Calculated properties

SrCaW₂O₈ (strontium calcium tungsten oxide) in P2 by DFT (LDA) → enthalpy of formation -2.95 eV/atom
ZrO2 in P4/nbm by MACE-MPA-0 (machine-learned potential) → enthalpy of formation -3.48 eV/atom [experiment: ZrO2 (monoclinic, P21/c): formation enthalpy = -1094.8 kJ/mol (298 K)]
bismuth indate (BiInO₃) in Pnma, titanium incorporated on the indium sublattice (Ti_In), substitution level 1/8 by DFT-PBEsol → total spin magnetic moment of the cell 0.999 Bohr magnetons, highest spin moment of any atom 0.544 Bohr magnetons
Ga2PAs in P-4m2, neutral Ga vacancy (next to 4 P), 32-atom cell by DFT-r2SCAN → average outward displacement of the defect's nearest neighbors -0.055 Å, maximum displacement of a host atom from its unrelaxed position 0.079 Å
Ruddlesden-Popper strontium orthotitanate in I4/mmm by GW (G0W0@r2SCAN) → theoretical maximum gap around the Fermi energy 3.966 eV, theoretical E_LUMO − E_HOMO 3.966 eV [experiment: band gap = 3.5 eV (powder, UV-Vis against BaSO4)]
potassium tetrafluorobromate (KBrF₄) in I4/mcm, barium incorporated on the potassium sublattice (Ba_K), substitution level 1/4 by WC → total spin magnetic moment of the cell 1 Bohr magnetons, highest spin moment of any atom 0.136 Bohr magnetons
IrIn2O6 in Pnnm by DFT-r2SCAN → volume per atom 13.2 Å3/atom
Ni5SiSe2 in I4/mmm by DFT-r2SCAN (remark: doubtful: it includes the strain energy of another functional's geometry) → enthalpy of formation -0.42 eV/atom
Rb2CuAuCl6 in I4/mmm, neutral Cl-on-Au antisite, 40-atom cell by r2SCAN+D4 → total spin magnetic moment of the cell 0.000 Bohr magnetons
ZrTaO₄ (zirconium tantalum oxide) in P2₁/c by MACE-MPA-0 (machine-learned potential) → volume per atom 12.6 Å3/atom
wurtz-stannite Cu₂HgSiS₄, iron incorporated on the copper sublattice (Fe_Cu), substitution level 1/8 by DFT-r2SCAN → unit-cell parameter a 7.632 Å, unit-cell edge length b 6.455 Å, c-axis length 6.273 Å, doped-site bond distance d_avg, averaged over the 4 nearest neighbours 2.317 Å, change in cell volume per atom 0.533 %
SrOsO₃ (strontium osmium oxide) in C2/m, (001) facet, d_slab = 12.3 Å by DFT-HSE06 (remark: doubtful: it includes the strain energy of another functional's geometry) → surface formation energy 0.68 J/m²